* Nb1 O3 Sr1 (space group Cmcm): r2SCAN volume 13.6 Å³ per atom [experimental value: Nb1 O3 Sr1 (Pnma): volume = 13.07 Å³/atom (diffraction)]
* N4 Te1 W1 Zn4 (space group I-4): r2SCAN bulk modulus 125 GPa